1. LaSb5O12 in R-3m: PW91 mean atomic volume 14.7 Å³/atom; vs experiment: volume = 13.96 Å³/atom (293 K, diffraction)
2. As3 Ta2 in C2/m, no. 12: GGA-PBEsol mean distance between the Ta site and its first-shell neighbors 2.818 Å
3. Ge1 Si1 in Imm2, no. 44: GFN1-xTB (tight binding) mean atomic volume 23.1 Å³/atom
4. Ga1 In3 Se4 in P3m1, no. 156, [1-100] axis strained uniaxially by -1%: PBE+D3(BJ) mean transverse normal strain 0.246 %
5. Mo1 S2 Se2 W1 in P-6m2, no. 187: PBE+D3(BJ) mean atomic volume 18.5 Å³/atom
6. HfWTi2O8 in Imm2: SevenNet-l3i5 (machine-learned potential) lowest q = 0 optical phonon frequency ν_opt (minus sign if imaginary) -89.47 1/cm
7. indium(II) sulfide (InS) in P6_3/mmc, no. 194: LDA (remark: without LO-TO splitting) highest optical phonon frequency at Γ 299 1/cm; vs experiment: InS (Pnnm): highest zone-centre phonon = 317.6 cm⁻¹ (single crystal, 300 K, Raman scattering)
8. Sr2H3I in P-3m1: LDA effective mass of electrons 0.40 m₀
9. Ge1 O8 Si1 Sn2 in C2, no. 5: GGA-PBEsol heat of formation -1.82 eV per atom
10. Hf1 Si4 Ti2 W1 in Pm, no. 6, (001) in-plane biaxial strain of -1.5%: GGA-PBEsol average DOS within approximately ±0.2 eV of the Fermi level 0.501 states/eV per atom, E_strain 6.581 meV per atom, mean in-plane stress σ∥ (positive = tensile) -4.618 GPa
11. Ga4 Se3 Te1 in P3m1, no. 156, [0001] axis strained uniaxially by +0.5%: HSE06@PBE computed smallest direct gap 1.138 eV
12. double perovskite strontium copper tellurate: MACE-MPA-0 (machine-learned potential) mean atomic volume 13.1 Å³/atom; vs experiment: volume = 12.49 Å³/atom (diffraction)
13. Mo1 Se1 Te3 W1 in P3m1, no. 156, under 2 GPa: HSE06@PBE computed smallest direct gap 1.351 eV
14. Hf1 O6 Sn1 Sr1 Zr1 in R3m, no. 160, (0001) in-plane biaxial strain of -1.5%: GGA-PBE orientationally averaged effective hole mass (harmonic average) 1.181 m₀, E_strain 5.865 meV per atom, mean in-plane stress σ∥ (positive = tensile) -4.116 GPa
15. Ag2 Ba1 Sb4 Ti1 in P4mm, no. 99: PET-OMAD-S (machine-learned potential) mean atomic volume 24.8 Å³/atom
16. 3C-SiC in F-43m, +1.2% uniaxial strain along [110]: HSE06 computed smallest direct gap 5.903 eV; vs experiment: unstrained SiC (cubic, F-43m): smallest direct gap = 6.0 eV (300 K)
17. Ag2 Cu3 Ni1 Sn2 in Amm2, no. 38: GGA-PBEsol mean atomic volume 15.1 Å³/atom
18. Ge4 S2 Se1 Te1 in Pmm2, no. 25: rev-vdW-DF2 computed electronic band gap 0.32 eV
19. Ag1 Zr2 in I4/mmm, no. 139: PW91 average DOS within approximately ±0.2 eV of the Fermi level 0.653 states/eV per atom, mean Fermi speed 4.146 10⁵ m/s
20. Co2 Hf1 Si2 in I4/mmm, no. 139, under 16 GPa: GGA-PBE a 3.644 Å, c 9.432 Å, density 9.350 g/cc, average nearest-neighbor distance ⟨dNN⟩ 2.320 Å, shortest Hf nearest-neighbour distance 2.814 Å, maximum first-shell bond length around hafnium 2.980 Å
21. Ga1 N2 Sc1 in P3m1, no. 156, lattice fixed to that of GaAlN2: SCAN computed electronic band gap 3.57 eV
22. C3 Ge1 Pb4 in P-4m2, no. 115, (001) in-plane biaxial strain of -1%: r²SCAN a 3.838 Å, c 11.74 Å, density 9.002 g/cc, average nearest-neighbor distance ⟨dNN⟩ 2.372 Å, shortest Ge nearest-neighbour distance 2.711 Å, maximum first-shell bond length around germanium 2.711 Å
23. tantalum(IV) carbide (TaC) in P6_3mc, no. 186: PET-MAD-S 1.6 (machine-learned potential) mean atomic volume 14.0 Å³/atom; vs experiment: TaC (Fm-3m): volume = 11.04 Å³/atom (diffraction)
24. Sn2S2SeTe in P3m1: GGA-PBE average DOS within approximately ±0.4 eV of the Fermi level 0.516 states/eV per atom
25. CsPbI3 in P4/mbm: GGA-PBE heat of formation -1.16 eV per atom; vs experiment: CsPbI3 (Pnma): formation enthalpy = -538.9 kJ/mol (solution calorimetry in DMSO)
26. B2 WMo in Pm-3m, no. 221: WC (remark: doubtful) mean Fermi speed 5.981 10⁵ m/s
27. Ge1 Si3 in P3m1, no. 156, (0001) in-plane biaxial strain of -3%: CHGNet 0.3.0 (machine-learned potential) mean atomic volume 20.6 Å³/atom
28. Al1 O3 Ti1 in R3c, no. 161: GGA-PBEsol mean atomic volume 9.5 Å³/atom
29. Bi2Te3 in R-3m, -2.25% biaxial strain in the (0001) plane: GFN1-xTB (tight binding) mean atomic volume 29.8 Å³/atom; vs experiment: unstrained Bi2Te3 (R-3m): volume = 33.87 Å³/atom (diffraction)
30. O4 Ru1 Ta1 in Cmmm, no. 65: GGA-PBEsol mean atomic volume 11.1 Å³/atom
31. Mg7 Ti1 in Fm-3m, no. 225: GGA-PBE a 8.882 Å, density 2.066 g/cc, average nearest-neighbor distance ⟨dNN⟩ 3.140 Å
32. In2Ge2O7 in Fd-3m, +3.6% biaxial strain in the (001) plane: r²SCAN mean atomic volume 11.1 Å³/atom; vs experiment: unstrained In2Ge2O7 (C2/m): volume = 12.73 Å³/atom (300 K, diffraction)